Simulation summary

1. Mn5RhIr2 in Cmmm, transition: Curie: PBE linear response paramagnetic Curie temperature θp from linear-response theory -2112 K
2. BaFeNS in Cmcm: r2SCAN linear response paramagnetic Curie temperature θp from linear-response theory -2436 K
3. NiSeS in P2_13: r2SCAN linear response paramagnetic Curie temperature θp from linear-response theory -456 K
4. K2CuFeCl6 in P4/mnc, transition: Néel: r2SCAN linear response paramagnetic Curie temperature θp from linear-response theory -177 K
5. NaCrH4 in P2_1, transition: Néel: r2SCAN linear response paramagnetic Curie temperature θp from linear-response theory -480 K, magnon band width W_mag (linear-response method) 86 meV, magnon velocity vm calculated by the linear-response method 26.9 km s⁻¹
6. CdCr2S4 thiospinel, transition: Curie: PBE linear response paramagnetic Curie temperature θp from linear-response theory 190 K; vs lab value: Curie-Weiss temperature = 155 K (from the magnetic susceptibility, on a single crystal)
7. CoF3 in C2/c, transition: Néel: PBE+U linear response paramagnetic Curie temperature θp from linear-response theory -457 K, magnon band width W_mag (linear-response method) 73 meV, magnon velocity vm calculated by the linear-response method 24.6 km s⁻¹
8. Fe2Co2Ge in R-3m, transition: Curie: PBE linear response paramagnetic Curie temperature θp from linear-response theory 1535 K, magnon band width W_mag (linear-response method) 907 meV